First-principles data

rVV10 run on SnZnSe2 in R3m, at 1 GPa finished: average volume per atom = 27.5 Å3/atom
HSE06 hybrid DFT run on intermetallic CrAl3 in I4/mmm finished: average volume per atom = 15.3 Å3/atom
DFT (PBEsol) run on ordered Cs0.5K0.25Rb0.25CaSb in I4mm, -0.5% uniaxial strain along [100] finished: average volume per atom = 40.3 Å3/atom
OFR2 run on Ti2BP in P63/mmc finished: average volume per atom = 13.4 Å3/atom
r²SCAN+SOC run on PbGeTe4 in I422 finished: average volume per atom = 31.3 Å3/atom
r2SCAN meta-GGA run on L12 Zn3Nb finished: average volume per atom = 14.8 Å3/atom [experiment: volume 15.22 Å³/atom (diffraction)]
HSE06 hybrid DFT run on InGaPSb in Pmm2, +1.5% uniaxial strain along [100] finished: average volume per atom = 27.3 Å3/atom
r2SCAN meta-GGA run on MgTi2O4 (magnesium titanium oxide) in Fd-3m finished: average volume per atom = 10.8 Å3/atom